compound & space group & case & lab value & method & remark & result \\
\hline
Ni$_{3}$Ru$_{3}$WTi & Pmm2, No. 25 & - & - & DFT (PBE) & - & average volume per atom 13.2 Å³/atom \\
CdMgO$_{2}$ & P3m1, No. 156 & - & - & r²SCAN+D4 & - & average volume per atom 13.9 Å³/atom \\
Na$_{6}$PBi & P$\bar{6}$m2, No. 187 & - & - & hybrid DFT (HSE06) & - & calculated energy band gap 0.28 eV \\
Cr$_{2}$As & P4/nmm, No. 129 & (001)-plane biaxial strain: +1% & - & DFT (PBE) & doubtful & net spin moment 0.00 μB per atom \\
SrBaSbCl & P4/mmm, No. 123 & fixed BaSrAsCl cell & - & DFT (PBEsol) & - & mean density of states in a window of roughly ±0.2 eV centred on E$_{F}$ 0.134 states/eV per atom; Hill shear modulus 20.89 GPa; isotropic Young's modulus in the Voigt–Reuss–Hill (VRH) scheme 54.90 GPa; elastic modulus C$_{11}$ 73.83 GPa; elastic modulus C$_{12}$ 54.81 GPa; elastic modulus C$_{13}$ 10.48 GPa \\
Zr$_{2}$HfCN$_{2}$ & I4mm, No. 107 & - & - & DFT (PBE) & - & average volume per atom 12.3 Å³/atom \\
In$_{2}$Sc$_{4}$YN$_{7}$ & R3m, No. 160 & (11$\bar{2}$0)-plane biaxial strain: -1% & - & DFT (PBEsol) & - & harmonic mean of the directional hole effective masses 0.399 m₀; energy difference ΔE with respect to the unstrained lattice 3.369 meV atom⁻¹; average in-plane stress (tensile positive) -4.337 GPa \\
ZnCd2WN4 & Pc & -1.5% biaxial strain in the (001) plane & - & SevenNet-0 (machine-learned potential) & - & average volume per atom 14.6 Å³/atom \\
Sn$_{2}$Ge$_{5}$C & R3m, No. 160 & - & - & GFN1-xTB (tight binding) & - & elastic modulus C$_{44}$ 23.26 GPa; Poisson's ratio (Voigt–Reuss–Hill average) 0.351; hardness (Vickers, empirical estimate) 3.542 GPa; isotropic aggregate V$_{P}$ 4.265 km s⁻¹; polycrystalline shear wave velocity 2.043 km s⁻¹; θ$_{D}$^el 241.8 K \\
TiHfPb$_{2}$O$_{6}$ & P4/mmm, No. 123 & at p = 5 GPa & - & hybrid DFT (HSE06) & - & calculated energy band gap 2.85 eV \\
TiTaAl6 & P4/mmm & -0.5% biaxial strain in the (001) plane & - & DFT (r2SCAN) & - & mean density of states in a window of roughly ±0.2 eV centred on E$_{F}$ 0.252 states/eV per atom \\
CuPt-ordered Ga$_{2}$AsSb & - & (0001)-plane biaxial strain: -2.25% & - & DFT (PBEsol) & - & average volume per atom 24.8 Å³/atom \\
MnBaO$_{3}$ & R3m, No. 160 & (0001)-plane biaxial strain: +1.5% & - & optB88-vdW & - & electron effective mass m* 3.16 m₀ \\
Ni$_{3}$Pd$_{2}$Co$_{3}$ & Pm, No. 6 & (001)-plane biaxial strain: +2% & - & DFT (PBE) & - & longest Ni bond length in the first coordination shell 2.766 Å; strain component in the direction normal to (001) -1.530 % \\
MgSiO$_{3}$ & Imm2, No. 44 & - & MgSiO3 (Pbca): formation enthalpy = -1546 kJ/mol (298.15 K, critical evaluation of calorimetric and phase-equilibrium data) & DFT (r2SCAN) & - & formation energy -2.81 eV atom⁻¹ \\
Hf$_{2}$ScKO$_{6}$ & I$\bar{4}$2m, No. 121 & - & - & DFT (PBEsol) & - & average volume per atom 12.6 Å³/atom \\
Li2PbTeO6 & R3 & - & - & DFT (LDA) & - & electron effective mass m* 0.47 m₀ \\
HgMg$_{3}$O$_{4}$ & Cmmm, No. 65 & - & - & DFT (LDA) & - & calculated min. direct gap 1.000 eV \\
InGaCa$_{2}$ & Amm2, No. 38 & - & - & PET-OMAD-S (machine-learned potential) & - & average volume per atom 27.1 Å³/atom \\
Cu$_{3}$Co & R$\bar{3}$m, No. 166 & - & - & PET-OMat-S (machine-learned potential) & - & elastic modulus C$_{44}$ 48.41 GPa; Poisson's ratio (Voigt–Reuss–Hill average) 0.330; isotropic aggregate V$_{P}$ 5.077 km s⁻¹; polycrystalline shear wave velocity 2.557 km s⁻¹; θ$_{D}$^el 377.7 K \\
PtCo$_{5}$Ti$_{4}$ & P4/mmm, No. 123 & +3% (001) biaxial strain, out-of-plane dimension fixed & - & SevenNet-l3i5 (machine-learned potential) & - & energy difference ΔE with respect to the unstrained lattice 24.40 meV atom⁻¹; average in-plane stress (tensile positive) 9.425 GPa \\
Ga$_{2}$YN$_{3}$ & P3m1, No. 156 & - & - & DFT (LDA) & - & formation energy -0.98 eV atom⁻¹ \\
BiSbSe3 & R3m & - & - & PBE+D3(BJ) & - & compression modulus 40 GPa \\
4H-SnS$_{2}$ & P6$_{3}$mc, No. 186 & - & - & PBE+D3(BJ) & - & average volume per atom 22.6 Å³/atom \\